Calculated properties

r²SCAN run on Pa2Se7Y2 (Imm2) finished: heat of formation = -1.86 eV per atom
HSE06 run on InTe2 (C2/m) finished: computed smallest direct band-gap energy Eg,dir = 0.09 eV, computed band gap with SOC = 0.11 eV, computed SOC-corrected minimum direct gap = 0.11 eV
r²SCAN run on SrAg2InF8 (P-1) finished: ⟨μ_spin(Ag)⟩ including induced moments = 0.50 Bohr magnetons
r²SCAN+rVV10 run on BiSb4Y5 (R-3m) finished: occupation n_4d per Y atom = 2.0, occupation n_6s per Bi atom = 1.6, occupied Bi 6s band centre relative to EF = -10.73 eV, occupation n_6p per Bi atom = 3.9, occupied Bi 6p band centre relative to EF = -2.13 eV, occupation n_5s per Sb atom = 1.5
HSE06 run on alpha-strontium germanate finished: computed smallest direct band-gap energy Eg,dir = 5.34 eV, computed band gap with SOC = 5.28 eV; vs lab value: band gap 5.2 eV (optical transmission); SrGeO3 (cubic perovskite, Pm-3m): smallest direct gap 3.5 eV
r²SCAN run on Co2SnTi (P63/mmc) finished: Bader volume averaged over Co sites = 14.0 Å³, Bader volume averaged over Ti sites = 10.6 Å³, Bader volume averaged over Sn sites = 19.3 Å³
r²SCAN+rVV10 run on C7H9LiO9S (P-1) finished: electron density-of-states effective mass = 8.8 m_e, electron effective density of states (Nc) at 300 K = 6.5e+20 cm^-3, gap to the next-higher conduction band = 0.72 eV, hole effective mass = 3.7 m_e, hole density-of-states effective mass = 7.7 m_e, valence-band effective DOS at 300 K = 5.3e+20 cm^-3
r²SCAN run on ordered Mg0.5Cd0.5PuO4 (Cmmm) finished: atomic volume = 13.1 Å³/atom